First-principles data

[r2SCAN] tetragonal TiMn2Fe5 [I4/mmm, No. 139], ε_biax = +1.5% in the (001) plane (remark: doubtful): volume = 13.3 Å³ per atom
[PET-MAD-S 1.6 (machine-learned potential)] monoclinic ordered In0.625Al0.125Ga0.25P0.125As0.875 [Pm, No. 6], ε_biax = -3% in the (100) plane: volume = 24.9 Å³ per atom
[SevenNet-0+D3(BJ) (machine-learned potential)] C2H10N2O5 [P21212], +2.4% biaxial strain in the (100) plane: volume = 8.3 Å³ per atom [expt.: unstrained C2H10N2O5 (P21212): volume 8.30 Å³/atom (diffraction)]
[PBEsol] orthorhombic AuTaS3 [Cmcm, No. 63], under an applied pressure of 4 GPa: volume = 17.3 Å³ per atom
[r2SCAN] rhombohedral Mn2Fe3Co3 [R-3m, No. 166] (remark: doubtful): volume = 12.1 Å³ per atom
[r2SCAN] rhombohedral Sb6WO12 [R-3, No. 148]: volume = 16.3 Å³ per atom
[r2SCAN] CaNiF6 [R-3], +1.2% biaxial strain in the (11-20) plane: volume = 12.8 Å³ per atom
[PBEsol] trigonal W4Nb5 [P-3m1, No. 164]: volume = 16.6 Å³ per atom
[rSCAN] trigonal Sn3S2Te [P-3m1, No. 164]: volume = 26.8 Å³ per atom
[Stillinger-Weber (force field)] Hg6S4SeTe [P3m1]: volume = 26.8 Å³ per atom
[r2SCAN+rVV10] alpha-NiMoO4 [C2/m, No. 12], ε_biax = +0.8% in the (001) plane: volume = 12.1 Å³ per atom
[PBEsol+D3(BJ)] trigonal Cu2AsCl [P3m1, No. 156], under an applied pressure of 3 GPa: volume = 15.2 Å³ per atom
[MACE-MPA-0 (machine-learned potential)] rhombohedral Ca2RuAuO6 [R3, No. 146]: volume = 13.2 Å³ per atom
[r2SCAN+D3(BJ)] triclinic C2H6N10O2 [P-1, No. 2], under an applied pressure of 4 GPa: volume = 7.7 Å³ per atom [expt.: C2H6N10O2 (P-1) at ambient pressure: volume 8.77 Å³/atom (298 K, diffraction)]
[HSE06+D3(BJ)] trigonal GeGaPSe [P3m1, No. 156]: volume = 22.0 Å³ per atom
[r2SCAN+D3(BJ)] trigonal ordered VSe1.75S0.25 [P3m1, No. 156], ferromagnetic configuration: volume = 19.9 Å³ per atom
[HSE06] triclinic ordered AgBS0.5Se1.5 [P1, No. 1], ordered, space group P1, 50% unlike pairs: volume = 18.2 Å³ per atom
[HISS] CaTiH5 [Imma]: volume = 11.6 Å³ per atom
[HSE06] trigonal Mg5ZnSTe5 [P3m1, No. 156]: volume = 31.0 Å³ per atom
[BEEF-vdW] Pb2CdSnTe4 [R-3m]: volume = 34.1 Å³ per atom
[PBEsol+D3(BJ)] hexagonal CaAuAs [P-6m2, No. 187]: volume = 21.0 Å³ per atom
[rigid-ion Morse (force field)] rhombohedral TiMnO3 [R3c, No. 161]: volume = 10.8 Å³ per atom [expt.: TiMnO3 (R-3): volume 10.89 Å³/atom (diffraction)]
[PBEsol] Hf3AlN2 [Immm]: volume = 14.5 Å³ per atom
[Stillinger-Weber (force field)] Hg2STe [I-42d]: volume = 29.1 Å³ per atom